DFT results

Cd12S10SeTe (space group P1, No. 1) by BLYP+D3 -> volume 26.7 Å³/atom
MoS2Se2W (space group P3m1, No. 156), substitutional Te on the Se site (Te_Se) (site 1 of 4), 1 in 16 by HSE06@PBE -> theoretical widest gap near the Fermi level 1.146 eV, theoretical gap between filled and empty levels 1.146 eV; vs measured: MoS2Se2W (alloy, P63/mmc): optical gap = 1.74 eV (nanostructure, UV-Vis absorbance)